Compound & Symmetry & Case & Functional & Result & experimental value \\
\hline
SrSi₆N₈ & Imm2, orthorhombic & germanium dopant on a nitrogen site (site 3 of 3), 1/16 substitution & GGA-PBEsol & cell parameter a 8.106 angstrom; length of lattice vector b 9.349 angstrom; c-axis length 4.941 angstrom; average distance from the dopant site to its 3 nearest neighbors 2.303 angstrom; relative change in volume per atom 6.044 % & - \\
GaAuS₃ & Cc, monoclinic & - & GGA-PBEsol & cell parameter a 5.762 angstrom; length of lattice vector b 12.11 angstrom; c-axis length 6.155 angstrom; lattice angle β of the conventional cell 104.6 °; average nearest-neighbor distance around Ga (CN = 5) 2.408 angstrom & - \\
TiO & P-62m & - & GGA-PBEsol & cell parameter a 4.956 angstrom; c-axis length 2.838 angstrom & a = 4.994, c = 2.877 Å (single crystal, X-ray diffraction) \\
nickel monoboride & Cmcm, orthorhombic & copper dopant on a nickel site, 8.33% Cu-doped & GGA-PBE & cell parameter a 2.965 angstrom; length of lattice vector b 7.382 angstrom; c-axis length 2.985 angstrom; average distance from the dopant site to its 7 nearest neighbors 2.215 angstrom; relative change in volume per atom 0.923 % & - \\
HfNbC2 & P4/mmm & - & r²SCAN & cell parameter a 3.220 angstrom; c-axis length 4.548 angstrom & - \\
Mg2CdZnO4 & Pm & - & GGA-PBEsol & cell parameter a 5.314 angstrom; length of lattice vector b 3.323 angstrom; c-axis length 5.841 angstrom; lattice angle β of the conventional cell 90.42 ° & - \\
galena (PbS) & Fm-3m & Se substituting for S, 1 in 16 & GGA-PBE & cell parameter a 6.027 angstrom; average distance from the dopant site to its 6 nearest neighbors 3.059 angstrom; relative change in volume per atom 0.680 % & - \\
MnP-type IrSi & Pnma & - & GGA-PBEsol & cell parameter a 5.538 angstrom; length of lattice vector b 3.211 angstrom; c-axis length 6.287 angstrom; theoretical density 13.09 g/cc; average nearest-neighbor distance 2.410 angstrom; separation of the closest pair of atoms 2.410 angstrom & a = 5.558, b = 3.211, c = 6.273 Å (diffraction, on the paper's own axes), density 13.065 g/cm³ (X-ray) \\